We ran HSE03 on a two-dimensional crystal of rhombohedral dithallium oxide (Tl$_2$O) (space group R$\bar{3}$m) (4L) and found that its computed smallest direct gap is 1.112 eV.
We ran DFT-LDA on zinc-blende cadmium(II) selenide (space group F$\bar{4}$3m) and found that its computed smallest direct gap is 0.318 eV. In the lab, it shows a band gap of 1.7 eV (sphalerite, 300 K, direct).
When monoclinic Zn$_2$As$_3$I (space group C2/c) is calculated with HSE06@PBE, the computed smallest direct gap is 1.899 eV.
We ran HSE on beta-potassium bismuth disulfide and found that its computed smallest direct gap is 2.468 eV. Experimentally, KBiS2 (alloy, Fm-3m) has a band gap of 1.23 eV (diffuse reflectance).